B7O3N5 (R3m), (20-25) surface by r2SCAN meta-GGA (remark: may be polar) → γ_surf 2.55 J m⁻²
tetragonal Ta3Pd2Se (P4/nmm) by r2SCAN meta-GGA → formation energy from the elements -0.42 eV/atom
tetragonal lanthanum scandium oxide (LaScO3) (P42mc) by HSE06 hybrid DFT → theoretical direct gap Eg^dir 5.64 eV, theoretical Eg^SOC 5.63 eV [experiment: LaScO3 (Pnma): band gap 6.0 eV (onset of optical conductivity)]
rhombohedral K3C4S (R-3m) by r²SCAN+rVV10 → mean atomic volume 23.7 Å³/atom